DFT results

We ran r2SCAN+D3(BJ) on ordered In₀.₇₅Al₀.₂₅P₀.₅As₀.₅ [Amm2, No. 38] (under uniaxial strain of +1.5% in the [001] direction, other dimensions fixed) and found that its E_strain is 1.755 meV atom⁻¹ and its uniaxial stress σ (positive in tension) is 1.475 GPa.
We ran DFT-PBEsol on WZrTa₂Ge₂ [I4mm, No. 107] (with the lattice vectors of HfZrTa₂Ge₂) and found that its DOS near E_F (about ±0.2 eV) is 0.623 states/eV per atom.
When Hf2TiSe3Te3 [P3m1] is calculated with rVV10, the DOS near E_F (about ±0.2 eV) is 0.302 states/eV per atom, the G_H is 20.29 GPa, the polycrystalline Young's modulus (Hill) is 50.25 GPa, the C11 is 87.43 GPa, the C12 is 19.30 GPa and the C13 is 12.83 GPa.
When Sc2Pd3Sn2 [R3m] is calculated with DFT (LDA), the cell volume per atom is 18.3 Å³/atom.
We ran DFT-HSE06 on ordered Mg₀.₂₅Zn₀.₇₅Se [P4̄3m, No. 215] and found that its effective mass of electrons is 0.15 m_0.
When zinc-blende InP [F-43m] (-2% biaxial strain in the (110) plane) is calculated with DFT-HSE06 (remark: without LO-TO splitting), the ω_max(Γ) is 313 cm⁻¹. When InP (F-43m) is measured, the highest zone-centre phonon is 304 cm⁻¹ (at room temperature, by Raman scattering, on a single crystal).
We ran DFT-PBEsol on KRhSe₂ [R3̄m, No. 166] (remark: doubtful) and found that its relative permittivity ε_r (electronic contribution, averaged over directions) is 12.65 and its mean long-wavelength refractive index is 3.557.
When stannite Cu2ZnSiTe4 [I-42m] (+1.5% uniaxial strain along [110]) is calculated with DFT-r2SCAN (remark: without LO-TO splitting), the ω_max(Γ) is 343 cm⁻¹.
We ran DFT-HSE06 on MgRuIrSn [F4̄3m, No. 216] (remark: without LO-TO splitting) and found that its ω_max(Γ) is 312 cm⁻¹.
When Na2AsInTe4 [P2/m] is calculated with DFT-r2SCAN (remark: without LO-TO splitting), the ω_max(Γ) is 186 cm⁻¹.
When Nb8Ir [I4/mmm] is calculated with DFT-r2SCAN, the DOS near E_F (about ±0.2 eV) is 0.840 states/eV per atom.
We ran DFT-PBEsol on Sn₃Si₅GeC₃ [Cm, No. 8] (ε_biax = -3% in the (001) plane) and found that its cell volume per atom is 17.3 Å³/atom.
When 3R-MoS₂ (-1.5% strain applied along the [112̄0] axis) is calculated with HSE06+D3(BJ), the calculated minimum direct band gap is 2.276 eV.
When TaGe [Cmcm, No. 63] is calculated with DFT-r2SCAN, the density is 12.59 g/cm3, the mean nearest-neighbour distance is 2.598 Å, the lattice parameter along the a axis is 3.335 Å, the b-axis length is 9.341 Å, the c is 4.294 Å and the average distance from the Ta site to its 7 nearest neighbors is 2.701 Å.
When Rb₂NaMgF₆ [Fm3̄m, No. 225] is calculated with DFT-HSE06 (remark: without LO-TO splitting), the ω_max(Γ) is 422 cm⁻¹.
We ran BLYP on BeCdSe2 [Pmn21] (remark: doubtful) and found that its m_h* (harmonic average over directions) is 0.815 m_0.
When TaNi₅ [P6̄2m, No. 189] is calculated with PET-OMat-S (machine-learned potential), the cell volume per atom is 11.8 Å³/atom.
We ran DFT-HSE06 on BeAg₂GeTe₃Se [P1, No. 1] (ε_biax = +1.5% in the (001) plane) and found that its lowest zone-center optical phonon frequency (negative if imaginary) is 30.55 cm⁻¹.
We ran SCAN on MgCrO₄ [Cmcm, No. 63] and found that its ΔE_f is -2.30 eV/atom. Experimentally, MgCrO4 (phase not stated) has a formation enthalpy of -318.3 kcal/mol.
We ran DFT-PBEsol on Y₂ScGaN [P4/mmm, No. 123] and found that its incompressibility is 103 GPa.
When LiNbO3-type MgTiO₃ is calculated with PET-OMAD-S (machine-learned potential), the lowest zone-center optical phonon frequency (negative if imaginary) is 227.5 cm⁻¹, the directionally averaged lattice thermal conductivity κ_L at 300 K is 10.94 W/mK, the phonon thermal conductivity κ_ph in the plane normal to c at 300 K is 11.03 W/mK, the κ_L along the c axis at 300 K is 10.77 W/mK and the average lattice thermal conductivity of the isotopically pure crystal at 300 K is 11.05 W/mK. Measurements on MgTiO3 (R-3) find a thermal conductivity of 7.53 W/(m K) (commercial dielectric ceramic grade) and a thermal conductivity of 6.7 W/(m K) (ceramic, 298 K, 1.7% porosity).
When AgHfZn₄ [P6/mmm, No. 191] is calculated with DFT (LDA), the calculated E_g is 0.00 eV.
When Bi₂ScAlO₆ [R3, No. 146] is calculated with SCAN, the effective mass of electrons is 0.53 m_0.
When Sr₂AuP [R3m, No. 160] is calculated with PBEsol0, the calculated minimum direct band gap is 1.625 eV.